Simulation summary

## C14 Laves phase YTc2
r2SCAN+rVV10 results
volume: 18.2 Å³ per atom
experiment: volume = 18.43 Å³/atom (diffraction)

## La3Al4Si6(10-13) surface (space group P-3m1, #164)
r2SCAN results
work function: 3.43 eV

## DyPt2In (space group P63/mmc)
PBEsol results
formation energy: -0.96 eV per atom

## ScHf3Si4 (space group Pm, #6)
a learned potential, on slabs that it relaxed and DFT didn't results
mean surface energy of the equilibrium shape, from slabs that a learned potential relaxed and DFT didn't: 1.94 J/m²
share of the equilibrium shape on its main form of face, from slabs that a learned potential relaxed and DFT didn't: 32.5 %
flatness of the equilibrium shape, from slabs that a learned potential relaxed and DFT didn't: 1.09
elongation of the equilibrium shape, from slabs that a learned potential relaxed and DFT didn't: 1.07
sphericity of the equilibrium shape, from slabs that a learned potential relaxed and DFT didn't: 0.93

## La3ScO6 (space group Ia-3, #206)
r2SCAN results
shear modulus: 46.3 GPa
Young's modulus: 124 GPa

## Fe3Pd (space group Fm-3m, #225), neutral Pd vacancy defect (VPd)
r2SCAN results
change of the net moment by a vacancy: -2.57 μB

## Ca4YTe5 (space group I4/mmm, #139)
r2SCAN+rVV10 results
bulk modulus: 47 GPa

## HfZr4N (space group C2/c)
r2SCAN results
volume: 19.9 Å³ per atom